Calculated properties

According to DFT (LDA), GaBNP in P-6m2 has a lowest zone-center optical phonon frequency (negative if imaginary) of 38.65 1/cm. At the DFT-r2SCAN level, Zr3Ag in #221 shows a lowest zone-center optical phonon frequency (negative if imaginary) of 102.0 1/cm. According to GFN1-xTB (tight binding), a two-dimensional (2D) nanosheet of MoSSe (uniaxial strain ε_xx = +2.4%, x ∥ shortest lattice vector) has a lowest zone-center optical phonon frequency (negative if imaginary) of 169.6 1/cm. According to SevenNet-0+D3(BJ) (machine-learned potential), Mg2GeSnO6 in #146 has a lowest zone-center optical phonon frequency (negative if imaginary) of 162.9 1/cm. At the DFT-r2SCAN level, ScTlS2 in #194 ((10-10) in-plane biaxial strain of -2%) shows a lowest zone-center optical phonon frequency (negative if imaginary) of 36.87 1/cm, a ⟨ε_∞⟩ of 8.066 and a n_avg (long-wavelength limit, mean over directions) of 2.840. According to WC, a two-dimensional (2D) nanosheet of ZrS2 has a lowest zone-center optical phonon frequency (negative if imaginary) of 153.6 1/cm. According to SevenNet-l3i5+D3(BJ) (machine-learned potential), CuGaBr4 in #12 has a lowest zone-center optical phonon frequency (negative if imaginary) of -37.52 1/cm. According to MACE-MPA-0 (machine-learned potential), RuAl2B6 in #166 has a lowest zone-center optical phonon frequency (negative if imaginary) of -80.80 1/cm. According to optB88-vdW, LiMgPtSn in F-43m has a lowest zone-center optical phonon frequency (negative if imaginary) of 112.7 1/cm. At the DFT-PBE level, Li2PbAl in #123 shows a lowest zone-center optical phonon frequency (negative if imaginary) of -64.77 1/cm. At the DFT-PBE level, rutile TiO2 (under biaxial strain of +1.5% in the (001) plane, other dimensions fixed) shows a lowest zone-center optical phonon frequency (negative if imaginary) of -158.4 1/cm. At the Stillinger-Weber (force field) level, ordered HgS0.875Se0.125 in #156 shows a lowest zone-center optical phonon frequency (negative if imaginary) of 19.66 1/cm. According to DFT-PBE, cubic perovskite KNiF3 (remark: not the ground state) has a lowest zone-center optical phonon frequency (negative if imaginary) of 126.4 1/cm. According to SevenNet-0 (machine-learned potential), a two-dimensional (2D) nanosheet of InGaSSe (both in-plane lattice constants changed by +0.75%) has a lowest zone-center optical phonon frequency (negative if imaginary) of 34.11 1/cm. At the DFT-PBEsol level, Ga3PAs2 in P3m1 shows a lowest zone-center optical phonon frequency (negative if imaginary) of 55.61 1/cm. According to PET-OMAD-S (machine-learned potential), wurtzite GaAs (under uniaxial strain of +3.6% in the [11-20] direction) has a lowest zone-center optical phonon frequency (negative if imaginary) of 52.99 1/cm. According to DFT-PBEsol, ordered SnS0.5Se0.5 in #25 (under uniaxial strain of -1% in the [010] direction) has a lowest zone-center optical phonon frequency (negative if imaginary) of -36.01 1/cm. According to PET-OMat-S (machine-learned potential), ordered TiSi0.5Ge0.5 in #10 has a lowest zone-center optical phonon frequency (negative if imaginary) of 96.79 1/cm. According to PBE+D3(BJ), CdCl2 in #166 (under biaxial strain of +2% in the (0001) plane, other dimensions fixed) has a lowest zone-center optical phonon frequency (negative if imaginary) of 122.2 1/cm, a ⟨ε_∞⟩ of 3.400, a n_avg (long-wavelength limit, mean over directions) of 1.844 and an optical anisotropy Δn (n_e − n_o) of -0.188. When unstrained CdCl2 (R-3m) is measured, the refractive index is 1.85 (at 589 nm, middle principal value). According to DFT-PBEsol, Ba2TiSnO6 in #38 has a lowest zone-center optical phonon frequency (negative if imaginary) of 95.03 1/cm, a ⟨ε_∞⟩ of 5.116 and a n_avg (long-wavelength limit, mean over directions) of 2.262. At the DFT-PBE level, sulvanite-type Cu3TaS4 in #215 shows a lowest zone-center optical phonon frequency (negative if imaginary) of 89.34 1/cm, a ⟨ε_∞⟩ of 5.962, a n_avg (long-wavelength limit, mean over directions) of 2.442 and an optical anisotropy Δn (n_e − n_o) of 0.000. When Cu3TaS4 (P-43m) is measured, the refractive index is 2.45 (film, at 477 nm, optical interference fringes). At the SevenNet-0 (machine-learned potential) level, CdMnS2 in I-42d shows a lowest zone-center optical phonon frequency (negative if imaginary) of 64.67 1/cm. At the DFT-PBEsol level, elpasolite Cs2LiLaCl6 in #225 shows a lowest zone-center optical phonon frequency (negative if imaginary) of 15.43 1/cm, a ⟨ε_∞⟩ of 3.025, a n_avg (long-wavelength limit, mean over directions) of 1.739 and an optical anisotropy Δn (n_e − n_o) of 0.000. At the DFT-PBEsol level, BiScO3 in R-3c shows a lowest zone-center optical phonon frequency (negative if imaginary) of -147.2 1/cm.